We ran LDA on Sn_In (site 2 of 2) in trigonal In2GaP3 [No. 156] (on 1 of 8 sublattice sites) and found that its a is 4.036 Å, its unit cell dimension c is 9.883 Å, its average of the 4 shortest interatomic distances from the doping site is 2.516 Å and its volumetric strain based on volume per atom is 0.740 %. When Ga_Sn in tetragonal Ba2ZrSnO6 [No. 123] (on 1 of 4 sublattice sites) is calculated with GGA-PBEsol, the a is 4.167 Å, the unit cell dimension c is 8.238 Å, the average of the 6 shortest interatomic distances from the doping site is 2.041 Å and the volumetric strain based on volume per atom is -0.860 %. When CuNbO3 [R-3c] is calculated with GGA-PBEsol, the a is 5.148 Å, the unit cell dimension c is 14.26 Å, the crystallographic density Dx is 6.224 g/cm3, the average nearest-neighbor distance is 1.964 Å and the shortest nearest-neighbor distance is 1.954 Å. When Ti_Zr in t-zirconium dioxide (on 1 of 8 sublattice sites) is calculated with LDA, the a is 3.557 Å, the unit cell dimension c is 5.030 Å, the average of the 8 shortest interatomic distances from the doping site is 2.175 Å and the volumetric strain based on volume per atom is -1.405 %. We ran r²SCAN on Cd2SSe [P-4m2] and found that its a is 4.247 Å and its unit cell dimension c is 6.003 Å. When B_Si (site 4 of 5) in 15R-silicon carbide (on 1 of 20 sublattice sites) is calculated with GGA-PBE, the a is 3.075 Å, the unit cell dimension c is 37.79 Å, the average of the 4 shortest interatomic distances from the doping site is 1.767 Å and the volumetric strain based on volume per atom is -1.622 %. When monoclinic PbGeSi8 [No. 8] is calculated with GGA-PBE, the a is 6.884 Å, the b-axis length is 3.972 Å, the unit cell dimension c is 16.56 Å, the crystallographic density Dx is 3.736 g/cm3, the average nearest-neighbor distance is 2.398 Å and the average distance d_avg from Pb to the 4 nearest atoms is 2.606 Å. We ran GGA-PBEsol on Cu4IBr3 [P-43m] and found that its a is 5.706 Å. When Sb_Te in rhombohedral silver aluminum telluride [No. 166] (on 1 of 14 sublattice sites) is calculated with GGA-PBEsol, the a is 4.050 Å, the unit cell dimension c is 20.04 Å, the average of the 6 shortest interatomic distances from the doping site is 2.840 Å and the volumetric strain based on volume per atom is -0.293 %. When Ga_Si (next to 4 Si) in rhombohedral GeSi3 [No. 160] (+1% (0001) biaxial strain ({111} of the parent cubic lattice), 2.08% Ga-doped) is calculated with GGA-PBEsol, the a is 3.927 Å, the unit cell dimension c is 18.91 Å and the volumetric strain based on volume per atom is 0.078 %. When Ti_V in tetragonal sodium orthovanadate [No. 121] (on 1 of 4 sublattice sites) is calculated with r²SCAN, the a is 5.009 Å, the unit cell dimension c is 9.517 Å, the average of the 4 shortest interatomic distances from the doping site is 1.815 Å and the volumetric strain based on volume per atom is 1.372 %. When monoclinic Zr4CN3 [No. 12] is calculated with r²SCAN, the a is 12.34 Å, the b-axis length is 3.212 Å and the unit cell dimension c is 5.559 Å. We ran GGA-PBEsol on Sc2Pd3Al3 [P-4m2] and found that its a is 3.914 Å and its unit cell dimension c is 8.422 Å. When Hf_Ti (14-fold site) in orthorhombic titanium [No. 65] (4.17% Hf-doped, under +3% (10-10) epitaxial strain) is calculated with GGA-PBE, the a is 4.717 Å, the b-axis length is 7.831 Å, the unit cell dimension c is 2.916 Å, the average of the 14 shortest interatomic distances from the doping site is 3.048 Å and the volumetric strain based on volume per atom is 0.681 %. When orthorhombic FeNiB2 [No. 31] is calculated with LDA, the a is 3.053 Å, the b-axis length is 5.053 Å, the unit cell dimension c is 3.903 Å, the crystallographic density Dx is 7.511 g/cm3, the average nearest-neighbor distance is 1.946 Å and the shortest nearest-neighbor distance is 1.841 Å. We ran PBE+D3(BJ) on Bi_Se (next to 1 Mo and 2 W) in orthorhombic TaW2MoSe8 [No. 25] (on 1 of 16 sublattice sites) and found that its a is 3.311 Å, its b-axis length is 12.86 Å, its unit cell dimension c is 5.759 Å, its average of the 3 shortest interatomic distances from the doping site is 2.899 Å and its volumetric strain based on volume per atom is 1.518 %. We ran rVV10 on Cl_S (site 2 of 2) in monoclinic SnPt3S4Se4 [No. 10] (x_Cl = 25%) and found that its a is 6.478 Å, its b-axis length is 3.803 Å, its unit cell dimension c is 10.95 Å, its average of the 3 shortest interatomic distances from the doping site is 2.724 Å and its volumetric strain based on volume per atom is 3.346 %. We ran GGA-PBEsol on alpha-cesium chloride [No. 221] and found that its a is 4.071 Å. Experimentally, it has a = 4.11 Å (CsCl type, 298 K). We ran GGA-PBE on O substituting for N (site 5 of 6) in GaAl5N6 [P3m1] (1 in 24) and found that its a is 3.150 Å, its unit cell dimension c is 15.24 Å, its average of the 4 shortest interatomic distances from the doping site is 1.965 Å and its volumetric strain based on volume per atom is 0.864 %. We ran GGA-PBE on SnGeO4 [Pnc2] and found that its a is 5.061 Å, its b-axis length is 4.616 Å and its unit cell dimension c is 5.630 Å. We ran GGA-PBEsol on Hf3W3Al2C4 [P3m1] and found that its a is 3.123 Å and its unit cell dimension c is 19.07 Å. When tetragonal KMgAs [No. 129] is calculated with GGA-PBE, the a is 4.577 Å and the unit cell dimension c is 7.868 Å. In experiments on it, a = 4.546, c = 7.716 Å. We ran GGA-PBEsol on Nb_Ta in hexagonal TaPbS2 [No. 194] (x_Nb = 25%) (remark: doubtful: differences from other cells or methods may come from unequal k-meshes, smearings or other settings) and found that its a is 3.329 Å, its unit cell dimension c is 17.77 Å and its volumetric strain based on volume per atom is 0.281 %. When AlB2P3 [P3m1] is calculated with GGA-PBE, the a is 3.414 Å, the unit cell dimension c is 8.645 Å, the crystallographic density Dx is 2.693 g/cm3, the average nearest-neighbor distance is 2.034 Å and the shortest nearest-neighbor distance is 1.971 Å. When N_C (site 1 of 2) in orthorhombic Si7C4Ge3 [No. 44] (x_N = 12.5%) is calculated with GGA-PBEsol, the a is 3.051 Å, the b-axis length is 25.77 Å, the unit cell dimension c is 4.843 Å, the average of the 4 shortest interatomic distances from the doping site is 1.906 Å and the volumetric strain based on volume per atom is -1.331 %. We ran GGA-PBE on tetragonal Si2GeN4 [No. 122] and found that its a is 6.584 Å, its unit cell dimension c is 6.680 Å, its crystallographic density Dx is 4.240 g/cm3, its average nearest-neighbor distance is 1.768 Å and its average distance d_avg from Ge to the 4 nearest atoms is 1.866 Å. We ran GGA-PBE on Cu substituting for Cd in Mg4CdO5 [I4/m] (1 in 4) and found that its a is 6.906 Å, its unit cell dimension c is 4.326 Å, its average of the 6 shortest interatomic distances from the doping site is 2.188 Å and its volumetric strain based on volume per atom is -2.013 %. We ran GGA-PBEsol on N substituting for O (4-fold site) in MgCdSn2O6 [R3] (8.33% N) and found that its a is 5.422 Å, its unit cell dimension c is 14.50 Å, its average of the 4 shortest interatomic distances from the doping site is 2.183 Å and its volumetric strain based on volume per atom is 1.047 %. When orthorhombic Ni2GeSi [No. 26] is calculated with GGA-PBEsol, the a is 3.387 Å, the b-axis length is 5.640 Å, the unit cell dimension c is 5.223 Å, the crystallographic density Dx is 7.258 g/cm3, the average nearest-neighbor distance is 2.292 Å and the shortest nearest-neighbor distance is 2.268 Å. We ran GGA-PBE on N_O (next to 3 Ga) in monoclinic GaAlO3 [No. 8] (x_N = 8.33%) and found that its a is 12.27 Å, its b-axis length is 3.021 Å, its unit cell dimension c is 5.788 Å, its average of the 3 shortest interatomic distances from the doping site is 1.924 Å and its volumetric strain based on volume per atom is 1.226 %. When Mo_Ta in orthorhombic tantala [No. 65] (on 1 of 8 sublattice sites) is calculated with GGA-PBE, the a is 3.885 Å, the b-axis length is 13.01 Å, the unit cell dimension c is 3.918 Å, the average of the 6 shortest interatomic distances from the doping site is 1.981 Å and the volumetric strain based on volume per atom is -0.084 %. We ran GGA-PBE on orthorhombic rhodium germanide [No. 62] and found that its a is 5.715 Å, its b-axis length is 3.354 Å, its unit cell dimension c is 6.487 Å, its crystallographic density Dx is 9.377 g/cm3, its average nearest-neighbor distance is 2.494 Å and its shortest nearest-neighbor distance is 2.494 Å. When it is measured, a = 5.704, b = 3.215, c = 6.504 Å (orthorhombic MnP-type, Pnma setting, single crystal X-ray diffraction, on the paper's own axes) and the density is 9.8 g/cm³.